Calculated properties

At the GGA-PBE level, CdBiO2I (space group C2/m, #12) shows a volume of 21.9 Å³/atom.
According to r2SCAN meta-GGA, ScAlB2O6 (space group R-3, #148) has a shear modulus of 112 GPa and a Young's modulus of 284 GPa.
According to HSE06 hybrid DFT, cesium barium fluoride (CsBaF3) (space group Pnma, #62) has a volume of 25.0 Å³/atom.
At the GGA-PBE level, cobalt iron oxide (CoFeO3) (space group R-3, #148) shows a volume of 9.5 Å³/atom.
At the r2SCAN+rVV10 level, lithium barium arsenide (LiBaAs) (space group P63/mmc, #194) shows a volume of 27.0 Å³/atom.
According to r2SCAN meta-GGA, LiCuAuSn intermetallic (space group P-3m1, #164) has a theoretical band gap of 0.00 eV.
At the r2SCAN meta-GGA level, VPt2Zn intermetallic (space group I4/mmm, #139) shows a formation energy of -0.61 eV/atom.
According to HSE06 hybrid DFT, HgLi2SI2 (space group Cmc21, #36) has a theoretical least direct gap of 4.02 eV.
At the r2SCAN meta-GGA level, Na3Cu2(PO4)3 (space group C2/c) shows a largest atomic moment of 1.04 μB, a magnetisation of 0.00 T and a lead of parallel spins over the best other order of -70 meV per magnetic atom.
At the r2SCAN meta-GGA level, strontium copper phosphide (SrCuP) (space group P63/mmc, #194) shows a net magnetic moment of 0.00 μB/atom.
According to r2SCAN meta-GGA, barium titanium molybdenum oxide (Ba2TiMoO6) (space group Fm-3m, #225) has a shear modulus of 101 GPa and a Young's modulus of 256 GPa.
At the r2SCAN+U level, MoP2O7 (space group Pa-3, #205) shows a volume of 14.2 Å³/atom. When MoP2O7 (Pa-3) is measured, the volume is 12.53 Å³/atom (diffraction).